Simulation summary

| Crystal | Symmetry | System | Method | Remark | Result | experiment |
|---|---|---|---|---|---|---|
| Ga7Te10 | #155 | -1% biaxial strain in the (0001) plane | PBE | - | strain component in the direction normal to (0001) 0.363 % | - |
| FeCoPt | #156 | - | PBEsol | - | V/N 12.6 A^3/atom | - |
| B6NSb5 | #156 | - | PBE | - | mean density of states in a window of roughly ±0.4 eV centred on EF 0.093 states/eV per atom | - |
| BaSnS3 | #194 | - | PBE | - | hole effective mass (harmonic mean over directions) 0.630 m_e | - |
| Zr2CN | #166 | -0.75% uniaxial strain along [11-20] | PET-OMAD-S (machine-learned potential) | - | energy difference ΔE with respect to the unstrained lattice 0.751 meV per atom; tension-positive uniaxial stress -2.622 GPa | - |
| ordered Sc0.25Al0.75N | #156 | at 16 GPa | GW (G0W0 from PBE) | - | calculated energy band gap 4.44 eV | - |
| Ti5W3C4 | #160 | +1% biaxial strain in the (0001) plane, other dimensions held | PBEsol | - | avg. NN distance rNN 2.103 angstrom; minimum first-shell coordination distance d_min of Ti 2.077 angstrom; longest Ti–X distance (X = first-shell neighbor) 2.115 angstrom | - |
| Li2SbNbO6 | #148 | +1.5% uniaxial strain along [0001] | HSE06@PBE | - | calculated energy band gap 4.66 eV | - |
| Hf6AlBSb | #174 | - | PBE | - | V/N 19.5 A^3/atom | - |
| I-AuBr | - | +1.5% biaxial strain in the (001) plane | MACE-MPA-0+D3(BJ) (machine-learned potential) | - | V/N 29.2 A^3/atom | unstrained AuBr (I41/amd): volume 27.85 Å³/atom (diffraction) |
| HfC | #186 | - | PBE | - | mass density 9.931 g/cm³; avg. NN distance rNN 2.173 angstrom; lattice constant a 3.599 angstrom; length of lattice vector c 22.72 angstrom; average Hf-site bond length (4 nearest neighbors) 2.180 angstrom | HfC (NaCl type, Fm-3m): density 12.6 g/cm³ |
| Mg2Cd4S3Se3 | #156 | at 6 GPa | PBEsol | - | calculated direct band gap 1.145 eV | - |
| Zn4S3Se | P3m1 | +1.5% biaxial strain in the (0001) plane | AM05 | - | V/N 20.9 A^3/atom | - |
| CdPb3O4 | #99 | - | PBE+D3(BJ) | - | mass density 8.708 g/cm³; avg. NN distance rNN 2.309 angstrom; lattice constant a 4.166 angstrom; length of lattice vector c 8.767 angstrom; average Pb-site bond length (4 nearest neighbors) 2.372 angstrom | - |
| In3TeSeS | #8 | - | HSE06 | doubtful: the step to a band edge, which was taken from another method's bands, may not hold here | calculated energy band gap 0.97 eV | - |
| ordered CoGe0.5Si0.5 | #4 | -1% biaxial strain in the (001) plane | SevenNet-0 (machine-learned potential) | - | energy difference ΔE with respect to the unstrained lattice 1.858 meV per atom; mean in-plane stress σ∥ (positive = tensile) -2.572 GPa | - |